DFT results

crystal & symmetry & theory & remark & average volume per atom [Å^3/atom] & observed \\
\hline
zircon dysprosium orthovanadate & - & r2SCAN+rVV10 & - & 13.1 & volume = 13.34 Å³/atom (diffraction) \\
sodium cadmium tin sulfide (Na$_{2}$CdSnS$_{4}$) & C2 & revPBE+D3 & it relaxed far from the starting structure & 21.3 & - \\
rubidium copper vanadium sulfide (RbCu$_{2}$VS$_{4}$) & Ama2 & r2SCAN0 & - & 23.1 & volume = 22.71 Å³/atom (293 K, diffraction) \\
zinc monoarsenide & Pbca & r2SCAN+rVV10 & - & 19.1 & volume = 19.49 Å³/atom (300 K, diffraction) \\
calcium tantalum oxynitride & Pmc2$_{1}$ & HSE06+D3 & - & 11.9 & - \\
rhombohedral chromium(III) bromide & - & vdW-DF2 & - & 29.4 & volume = 25.74 Å³/atom (diffraction) \\
terbium scandate & Pnma & r2SCAN+rVV10 & - & 12.2 & volume = 12.39 Å³/atom (diffraction) \\
potassium hydride & Fm$\bar{3}$m & HSE & - & 22.8 & volume = 23.15 Å³/atom (diffraction) \\
cesium gadolinium mercury selenide (CsGdHgSe$_{3}$) & Cmcm & BLYP & - & 36.1 & volume = 31.44 Å³/atom (153 K, diffraction) \\
HgCl2 & Pnma & PBE+D3 & - & 27.7 & volume = 27.37 Å³/atom (diffraction) \\
scheelite strontium tungsten oxide & - & revTPSS & - & 14.8 & - \\
rhombohedral bismuth triselenide & R$\bar{3}$m & BEEF-vdW & - & 32.3 & volume = 28.38 Å³/atom (diffraction) \\